First-principles data

hcp Cd [P63/mmc]; PBEsol; atomic volume: 20.8 Å^3/atom [experimental value: volume 21.59 Å³/atom (diffraction)]
BN [No. 216]; PBE; atomic volume: 6.0 Å^3/atom [experimental value: volume 5.91 Å³/atom (diffraction)]
B2 ScPt [Pm-3m]; r2SCAN; atomic volume: 17.7 Å^3/atom [experimental value: volume 17.48 Å³/atom (diffraction)]
Pb$_{2}$SnS$_{2}$Se [No. 139], (001)-plane biaxial strain: -0.75%; SCAN; atomic volume: 26.1 Å^3/atom
AlBAs$_{2}$ [No. 160], at a pressure of 20 GPa; TPSS; atomic volume: 15.7 Å^3/atom
body-centered cubic Nb; RPBE; atomic volume: 18.5 Å^3/atom [experimental value: volume 17.98 Å³/atom (diffraction)]
Ca$_{2}$SeO [No. 123]; PBEsol; atomic volume: 20.2 Å^3/atom
SrAl4 [I4/mmm]; PBE; atomic volume: 22.5 Å^3/atom
InBN2 [P-4m2]; PBE; atomic volume: 10.3 Å^3/atom
θ-TaN, uniaxial strain ε = +4.5% along [0001]; r2SCAN; atomic volume: 11.1 Å^3/atom [experimental value: unstrained TaN (P-6m2): volume 10.78 Å³/atom (diffraction)]
diamond cubic Si [Fd-3m]; LDA; atomic volume: 19.7 Å^3/atom [experimental value: volume 20.02 Å³/atom (298 K, diffraction)]
In3GaSb4 [P-43m]; r2SCAN; atomic volume: 33.6 Å^3/atom
akimotoite (MgSiO$_{3}$); PET-OMAD-S (machine-learned potential); atomic volume: 8.8 Å^3/atom [experimental value: volume 8.75 Å³/atom (diffraction)]
LiGa$_{2}$Sn [No. 225]; PET-OMat-S (machine-learned potential); atomic volume: 21.1 Å^3/atom
GaBSb$_{2}$ [No. 115]; PET-OMAD-S (machine-learned potential); atomic volume: 22.7 Å^3/atom
CaMgO2 [P4/mmm]; PBEsol; atomic volume: 11.7 Å^3/atom